BaAl2ZrO6 [I-42m] by DFT (PBEsol) → theoretical direct gap Eg,dir 3.023 eV
Ge3O8Sn [C2/m, #12] by DFT (PBEsol) → theoretical direct gap Eg,dir 1.285 eV
Al2AsGa2Sb3 [Fmm2, #42] by PBE+D3(BJ) → theoretical direct gap Eg,dir 0.579 eV
SnWO5 [Pmn21] by PBE0@PBE → theoretical direct gap Eg,dir 3.663 eV
TiPBr [P-6m2], -1.5% biaxial strain in the (0001) plane by PBE0 (remark: doubtful: the step to a band edge, which was taken from another method's bands, may not hold here) → theoretical direct gap Eg,dir 1.637 eV
MgO6Si2Zn [C2/c, #15] by HSE06 hybrid DFT → theoretical direct gap Eg,dir 6.182 eV
cubic AlN [F-43m, #216] by HSE06+SOC → theoretical direct gap Eg,dir 5.320 eV [experimental value: AlN (F-43m): smallest direct gap = 5.93 eV (film, spectroscopic ellipsometry)]
zinc-blende AlAs [F-43m, #216] by HSE06 hybrid DFT → theoretical direct gap Eg,dir 2.958 eV [experimental value: smallest direct gap = 2.95 eV (zincblende, 300 K)]